Computed values

Crystal & Symmetry & System & Functional & Remark & Result & lab value \\
\hline
C10H8N2 & P2_1/c & uniaxial [001] strain of +3% & HSE06+D3 & - & volume 11 Å³/atom & unstrained C10H8N2 (P21/c): volume = 10.67 Å³/atom (100 K, diffraction) \\
Co2Fe5 & C2/m & uniaxial [010] strain of +1.5% & PBEsol & - & volume 11 Å³/atom & - \\
RhIr3La2Ge4 & P-4m2 & - & PBEsol & - & computed band gap 0.0 eV & - \\
RhFeNi2O6 & R3 & R3 order with 100% unlike pairs & PBEsol & - & net moment 0.3 μB/atom & - \\
TiPt & P4/nmm & - & optB86b-vdW & doubtful: it includes the strain energy of another functional's geometry & energy of formation -0.8 eV/atom & - \\
C8H10P2 & P21/c & - & HISS & doubtful & hole mass (harmonic mean over directions) 3.119 m_e & - \\
GeMg3O4 & R-3m & - & SevenNet-0 (machine-learned potential) & - & lowest optical phonon at the zone centre (negative if imaginary) -140.5 cm⁻¹ & - \\
SnGa4Sb2Se & I-42m & - & MACE-MPA-0 (machine-learned potential) & - & elastic constant C44 25.63 GPa; Poisson's ratio (Hill average) 0.307; longitudinal speed of sound in a polycrystal 3.731 km/s; transverse speed of sound in a polycrystal 1.970 km/s; elastic Debye temperature 213.7 K & - \\